Simulation summary

With evGW@r2SCAN, we obtain for HgBeZn2S2Se2 (P2) a calculated electronic band gap of 2.43 eV.
Experimentally, KTa0.75Nb0.25O3 (alloy, Pm-3m) has a refractive index of 2.1735 (at 1539 nm). Calculations on K$_4$Ta$_3$NbO$_{12}$ (Im$\bar{3}$m, #229) with r2SCAN+D3(BJ) yield a lowest ω$_{opt}$(Γ) (< 0 if imaginary) of -91.18 cm⁻¹, an average electronic part of the relative permittivity of 5.094, a directionally averaged long-wavelength refractive index of 2.257 and a refractive index difference n$_e$ − n$_o$ of 0.000.
Calculations on Na2PdSe2 (Cmc21) with evGW@r2SCAN yield a calculated electronic band gap of 2.06 eV.
With r2SCAN meta-GGA, we obtain for BaRaCaSeO6 (F-43m) (on the lattice of BaRaCaTeO6) a static dielectric constant ε$_0$ of 21.3.
With GGA-PBEsol, we obtain for WCu$_4$ (I4/mmm, #139) (remark: without LO-TO splitting) a highest Γ-point phonon frequency of 250 cm⁻¹.
Calculations on HfZrIn (P6$_3$/mmc, #194) with GGA-PBEsol yield a v$_t$ (polycrystal) of 2.285 km/s and a θ$_D$ from elastic constants of 274.1 K.
With GGA-PBEsol, we obtain for Zr$_4$RuCu (P4/mmm, #123) a density of states within about 0.2 eV of the Fermi energy of 0.721 states/eV per atom, a polycrystalline shear modulus in the Voigt-Reuss-Hill approximation of 56.92 GPa, an E$_{VRH}$ of 149.3 GPa, an elastic modulus C$_{11}$ of 232.8 GPa, an elastic modulus C$_{12}$ of 83.11 GPa and an elastic modulus C$_{13}$ of 96.77 GPa.
Calculations on SrGeTe2 (R-3m) with GGA-PBEsol yield an elastic modulus C$_{13}$ of 34.07 GPa, an elastic modulus C$_{33}$ of 73.08 GPa, an elastic modulus C$_{44}$ of 41.30 GPa, a ν$_{VRH}$ of 0.245, a speed of sound (longitudinal, polycrystalline) of 3.791 km/s and a v$_t$ (polycrystal) of 2.204 km/s.
With BEEF-vdW, we obtain for La$_2$Ag$_2$SiSn (P3m1, #156) a cell volume per atom of 25.7 Å^3/atom.
With EAM (force field), we obtain for NiPt2Au9 (C2/m) (-1.5% biaxial strain in the (001) plane) (remark: without LO-TO splitting) a highest Γ-point phonon frequency of 171 cm⁻¹.
With v2-sregTM, we obtain for MgSnSeO$_6$ (P312, #149) a calculated minimum direct band gap of 2.234 eV.
Experiment gives AgGaS2 (I-42d) a volume of 21.30 Å³/atom (diffraction). With r2SCAN meta-GGA, we obtain for chalcopyrite silver gallium sulfide (I$\bar{4}$2d, #122) a cell volume per atom of 21.5 Å^3/atom.
Calculations on HgPb$_3$Se$_4$ (P$\bar{4}$3m, #215) with GGA-PBEsol (remark: doubtful: the cell and its end members may not have kept one structure) yield a HgSe–PbSe mixing energy (F$\bar{4}$3m endmembers as reference) of 31.94 meV/atom.
With HISS, we obtain for Y$_2$Ir$_2$Ga (Immm, #71) a calculated electronic band gap of 0.00 eV.
Calculations on V$_2$MoFe (Fm$\bar{3}$m, #225) with HSEsol (remark: doubtful) yield a Fermi velocity averaged over the Fermi surface of 3.649 10⁵ m/s.
Calculations on V$_4$TeSe (Imma, #74) with HSE06+D3(BJ) yield a calculated electronic band gap of 0.00 eV.
Calculations on K2CdBr4 (C2/m) with r2SCAN meta-GGA (remark: doubtful) yield an orientationally averaged effective hole mass (harmonic average) of 1.187 m₀.
Calculations on Li$_2$BaSe$_2$ (P$\bar{3}$m1, #164) with GGA-PBEsol yield an elastic modulus C$_{13}$ of 24.17 GPa, an elastic modulus C$_{33}$ of 75.23 GPa, an elastic modulus C$_{44}$ of 26.77 GPa, a ν$_{VRH}$ of 0.235, a speed of sound (longitudinal, polycrystalline) of 4.018 km/s and a v$_t$ (polycrystal) of 2.364 km/s.
Calculations on V$_4$CrFe (P4/mmm, #123) with SCAN+rVV10 yield a density of states within about 0.2 eV of the Fermi energy of 0.599 states/eV per atom.
Calculations on infinite-layer SrCuO$_2$ (P4/mmm, #123) ([100] axis strained uniaxially by +1.5%) with HSE06 hybrid DFT yield a density of states within about 0.2 eV of the Fermi energy of 0.141 states/eV per atom, a total energy per atom referenced to zero strain of 1.554 meV/atom and an axial stress under uniaxial loading (tensile positive) of 2.470 GPa.
With r2SCAN+D3(BJ), we obtain for Ca$_3$SrTa$_2$O$_9$ (P6$_3$/m, #176) a cell volume per atom of 14.6 Å^3/atom.
In the lab, CoSi2 (cubic, Fm-3m) shows a density of 4.95 g/cm³. Calculations on CoSi$_2$ (cobalt disilicide) (I4/mcm, #140) with r2SCAN meta-GGA yield a cell length a of 5.434 angstrom, a lattice parameter c of 4.804 angstrom, a mass per unit volume of 5.389 g/cc, a mean nearest-neighbor separation of 2.372 angstrom, a shortest Si–neighbor distance in the first coordination shell of 2.372 angstrom and a longest Si–neighbour distance in the first coordination sphere of 2.436 angstrom.
In the lab, SrGa2O4 (phase not stated) shows an optical gap of 4.7 eV (optical absorption). Calculations on SrGa$_2$O$_4$ (strontium gallate) (C2, #5) with r2SCAN meta-GGA yield a calculated electronic band gap of 3.61 eV.
Calculations on HfPd$_6$Zn (P4/mmm, #123) with r2SCAN meta-GGA yield a lowest ω$_{opt}$(Γ) (< 0 if imaginary) of 98.13 cm⁻¹.